First-principles data

CrReO6 in P4/mmm
functional: LAK
volume per atom: 13 Å³ per atom

TaAsP in P2/c
functional: r2SCAN
average nearest-neighbor distance at the 8-coordinate Ta site: 2.652 Å

BaPbRuGe2 in I4mm
functional: SevenNet-l3i5 (machine-learned potential)
volume per atom: 25 Å³ per atom

InB2N2As in Fmm2
functional: LDA
calculated band gap: 0.0 eV

Ga2Se3 in P61, -0.5% biaxial strain in the (10-10) plane
functional: HSE06
calculated smallest direct gap: 1.976 eV
strain energy per atom: 0.397 meV atom⁻¹
average in-plane stress (σxx + σyy)/2 (tensile > 0): -0.412 GPa
lab value: unstrained Ga2Se3 (α, sphalerite, F-43m): smallest direct gap = 2.1 eV

C4H9NO4S in Pc
functional: HSE06+D3
calculated smallest direct gap: 5.782 eV

TiRhP in Pnma, constrained to the ZrRhP lattice
functional: r2SCAN
near-Fermi-level density of states (DOS, window half-width ≈ 0.4 eV): 0.435 states/eV per atom

Hf10PdPt in C2/m
functional: vdW-DF2
volume per atom: 22 Å³ per atom

ordered PbS0.2Se0.8 in C2/m, under biaxial strain of +2% in the (001) plane, other dimensions fixed
functional: PET-MAD-S 1.6 (machine-learned potential)
strain energy per atom: 8.241 meV atom⁻¹
average in-plane stress (σxx + σyy)/2 (tensile > 0): 2.154 GPa

chalcopyrite CdSiP2, (001)-plane biaxial strain: +1.5%
functional: HSE06
volume per atom: 21 Å³ per atom

Zn4Be3S6Se in R3m
functional: r2SCAN
ΔEf: -1.0 eV/atom

Cr2Se3 in P-31c
functional: MS1
near-Fermi-level density of states (DOS, window half-width ≈ 0.4 eV): 0.074 states/eV per atom
spin polarization near the Fermi level: 89.19 %
max. atomic spin moment ms: 3.077 Bohr magnetons
lab value: Cr2Se3 (R-3): ordered moment = 2.6 μB (for Cr, 6.5 K, quoted from the magnetic structure study of Adachi et al.)